{"formula": "lanthanum orthoantimonate (LaSbO4)", "sg": "C2/c, no. 15", "xc": "SevenNet-0+D3(BJ) (machine-learned potential)", "bulk modulus [GPa]": 126}
{"formula": "TiIrSi", "sg": "P-6m2, no. 187", "xc": "GGA-PBEsol", "bulk modulus [GPa]": 226}
{"formula": "TaW3B4", "sg": "Cm", "xc": "MACE-MPA-0 (machine-learned potential)", "bulk modulus [GPa]": 378, "experimental value": "Ta0.25W0.75B (alloy, Cmcm): bulk modulus 340 GPa (radial X-ray diffraction in a diamond-anvil cell)"}
{"formula": "HfV3In2C2", "sg": "P3m1", "xc": "PET-MAD-S 1.6 (machine-learned potential)", "bulk modulus [GPa]": 131}